Simulation summary

Task: estimate the PBE0@PBE result for a (100) slab of TeSe$_{5}$ [C2] (21.0 Å film).
Answer: CBM depth below vacuum 4.60 eV

Q: What does DFT-r2SCAN give for a (100) slab of ordered CdSe$_{0.5}$Te$_{0.5}$ [Pmn2$_{1}$] (6.7 Å film)?
A: The CBM depth below vacuum is 3.72 eV.

Q: What does DFT-r2SCAN give for a (010) slab of ordered Mg$_{0.25}$Zn$_{0.75}$O [Cm] (4.9 Å film)?
A: The CBM depth below vacuum is 3.59 eV.

Task: estimate the DFT-HSE06 result for a freestanding sheet of LaScTe$_{3}$ [P3m1] (1 layer) (remark: doubtful).
Answer: CBM depth below vacuum 3.85 eV

Task: estimate the DFT-PBEsol result for a (100) slab of ordered Sn$_{0.5}$Si$_{0.5}$O$_{2}$ [I$\bar{4}$] (7.9 Å film).
Answer: CBM depth below vacuum 5.36 eV

Q: What does DFT-r2SCAN give for a freestanding sheet of tetradymite-type Bi$_{2}$SeTe$_{2}$ (2 layers)?
A: The CBM depth below vacuum is 4.55 eV.

Q: What does PBEsol+D3(BJ) give for a freestanding sheet of ordered GaSe$_{0.25}$S$_{0.75}$ [Cm] (2 layers) (remark: doubtful)?
A: The CBM depth below vacuum is 3.83 eV.

Q: What does PBEsol+D3(BJ) give for a freestanding sheet of BiSbTe$_{3}$ [R3m] (3 layers)?
A: The CBM depth below vacuum is 4.29 eV.

Task: estimate the DFT-PBEsol result for a freestanding sheet of Ga$_{6}$Te$_{3}$Se$_{2}$S (remark: doubtful).
Answer: CBM depth below vacuum 3.84 eV

Task: estimate the SCAN result for a sheet of α-GeSe [Pnma] (4 layers).
Answer: CBM depth below vacuum 3.74 eV
As measured, GeSe (Pnma) has an electron affinity of 4.27 eV (ionisation energy less the band gap).

Q: What does HSE06@PBE give for a (11$\bar{2}$0) slab of Li$_{2}$TaSbO$_{6}$ [R$\bar{3}$] (7.8 Å film)?
A: The CBM depth below vacuum is 4.69 eV.

Task: estimate the DFT-PBE result for the (11-20) surface of ScAlAs2 [R-3m] (3.8 Å film).
Answer: CBM depth below vacuum 3.92 eV

Q: What does revPBE give for a (11$\bar{2}$0) slab of NaBiS$_{2}$ [R$\bar{3}$m] (4.1 Å film)?
A: The CBM depth below vacuum is 2.49 eV.

Q: What does DFT-PBE give for a (001) slab of rutile (TiO$_{2}$) (7.4 Å film)?
A: The CBM depth below vacuum is 4.10 eV.
Experimentally, TiO2 (rutile, P42/mnm) has an electron affinity of 3.9 eV (approximate).

Q: What does PBE+D3(BJ) give for a freestanding sheet of Sb$_{2}$S$_{3}$ [R$\bar{3}$m] (1 layer)?
A: The CBM depth below vacuum is 5.06 eV.

Q: What does DFT (LDA) give for a sheet of 2H-SnS2 [P-3m1] (3 layers)?
A: The CBM depth below vacuum is 5.55 eV.
When SnS2 (P-3m1) is measured, the electron affinity is 4.24 eV.

Q: What does HSE06@PBE give for the (11-20) surface of Cs2HF [R-3m] (4.4 Å film)?
A: The CBM depth below vacuum is 0.63 eV.

Q: What does RPBE give for a (001) slab of ordered Sn$_{0.5}$Ge$_{0.5}$O$_{2}$ [P2$_{1}$/c] (4.9 Å film)?
A: The CBM depth below vacuum is 6.00 eV.

Q: What does MS2 give for the (11-20) surface of Ga2AlP3 [P3m1] (3.8 Å film)?
A: The CBM depth below vacuum is 3.72 eV.

Q: What does DFT-r2SCAN give for a (10$\bar{1}$0) slab of CsNiCl3-type CsCdBr$_{3}$ (19.8 Å film)?
A: The CBM depth below vacuum is 2.42 eV.

Task: estimate the DFT-PBE result for a (001) slab of scheelite-type ZrGeO$_{4}$ (10.7 Å film).
Answer: CBM depth below vacuum 3.87 eV

Task: estimate the PBE+D3 result for a (100) slab of CuGaS$_{2}$ [Pmn2$_{1}$] (5.7 Å film).
Answer: CBM depth below vacuum 4.34 eV

Q: What does HSE06@PBE give for a (11$\bar{2}$0) slab of ordered Ga$_{0.5}$Al$_{0.5}$N [P3m1] (6.3 Å film)?
A: The CBM depth below vacuum is 3.32 eV.

Q: What does revPBE give for a sheet of TiSnS4?
A: The CBM depth below vacuum is 6.16 eV.